DFT results

Hg2CdS3 in Cc / evGW0 from r2SCAN / evGW0 direct band gap 0.92 eV
La5Ru2(311) surface in C2/c / r²SCAN / surface energy 0.77 J/m^2
Bi4Ru6O19 in P1 / r²SCAN / K0 81 GPa
Mg3Ir4Sn in Pmmm / r²SCAN / formation energy per atom -0.37 eV/atom
Mg2CdSe3 in Cc / r2SCAN+rVV10 / formation energy per atom -1.21 eV/atom
ordered Hf0.5Ti0.5Se2 in P2/m / optB86b-vdW / V/N 23.2 Å3/atom
TmPd2In in Fm-3m / r²SCAN / V/N 18.6 Å3/atom
Nb3Si in I-4 / r²SCAN / density 7.48 g/cm3 / decomposition energy ΔEd (compound minus competing phases) 47 meV atom⁻¹ / cohesive energy 6.44 eV/atom / DOS at the Fermi level 0.69 per eV per atom; vs expt.: Nb3Si (Ti3P type, P42/n): density = 7.52 g/cm³ (from lattice parameters)
Nb3Al2N in P4132 / r²SCAN / magnetic moment 0.00 μ_B/atom
α-PbO2-type stannic oxide / HSE / calculated minimum direct energy gap 3.22 eV / calculated SOC-corrected band gap 3.22 eV / density 7.07 g/cm3 / decomposition energy ΔEd (compound minus competing phases) 19 meV atom⁻¹; vs expt.: SnO2 (Pbcn): band gap = 3.74 eV (film, optical transmission); SnO2 (cassiterite, P42/mnm): density = 6.95 g/cm³ (single crystal)
Ca8Y7Bi8RhSe32 in C2/m / HSEsol / formation energy per atom -1.43 eV/atom
Sc4AsTe3 in Cmmm / r²SCAN / formation energy per atom -1.39 eV/atom
Bi6MoO12 in R-3 / r2SCAN+rVV10 / G-modulus 27 GPa / modulus of elasticity 74 GPa
Cu4CdZnSn2S8 in P-42m / r2SCAN+rVV10 / G-modulus 27 GPa / modulus of elasticity 74 GPa
Sc7Si2Te2 in Imm2 / r²SCAN / G-modulus 43 GPa / modulus of elasticity 109 GPa
TaNbO5 in Pnma / HSE / calculated band gap 3.98 eV